1. Zr<sub>8</sub>Pd (I4/mmm): PET-MAD-S 1.6 (machine-learned potential) cell volume per atom 22.0 Å3/atom
2. YCu<sub>3</sub>As<sub>2</sub> (P-3m1): GGA-PBEsol cell volume per atom 15.7 Å3/atom
3. Hf<sub>4</sub>CuGa (I422), lattice fixed to that of Ta<sub>4</sub>CuGa: MS2 DOS within ~0.2 eV of E<sub>F</sub> 1.037 states/eV per atom
4. In<sub>3</sub>BP<sub>4</sub> (P-4m2): r²SCAN min. optical phonon freq. at Γ (imag. as negative) 53.34 cm^-1, orientation-averaged phonon thermal conductivity at 300 K 6.521 W/(m·K), κ<sub>lat</sub> ⊥ c at 300 K 7.020 W/(m·K), κ<sub>l</sub>,avg (300 K, no isotope scattering) 6.535 W/(m·K)
5. Na<sub>2</sub>YSbTe<sub>4</sub> (P2/m): GGA-PBEsol (remark: doubtful) static dielectric constant κ 28.1
6. GaNbO4 (F-43m): WC ν<sub>VRH</sub> 0.413, longitudinal sound velocity v<sub>l</sub> (polycrystalline) 6.628 km/s, transverse wave speed c<sub>T</sub> in a polycrystalline solid 2.555 km/s, Θ<sub>D</sub> (elastic) 293.2 K
7. Hg3Sb2BrCl (P1): rVV10 incompressibility 20 GPa
8. InP, (110) in-plane biaxial strain of +1%: GGA-PBEsol cell volume per atom 25.7 Å3/atom [measured: unstrained InP (F-43m): volume 25.03 Å³/atom (diffraction)]
9. Ga4AlInN4SbP (Cm): PET-OMat-S (machine-learned potential) (remark: doubtful: the cell and its end members may not have kept one structure) ΔH<sub>mix</sub> relative to Ga<sub>4</sub>Al<sub>2</sub>N<sub>4</sub>SbP (Cm) and Ga<sub>4</sub>In<sub>2</sub>N<sub>4</sub>SbP (Cm) 37.47 meV atom⁻¹
10. CsCaLaBr<sub>6</sub> (P312): r²SCAN calculated band gap E<sub>g</sub> 4.59 eV
11. ordered Mg<sub>0.25</sub>Cd<sub>0.75</sub>S<sub>0.75</sub>Se<sub>0.25</sub> (P3m1), 4 GPa: optB88-vdW min. optical phonon freq. at Γ (imag. as negative) 26.88 cm^-1
12. CsAuHgTe2 (Cmme): HSE (remark: without LO-TO splitting) top zone-centre optical mode 193 cm^-1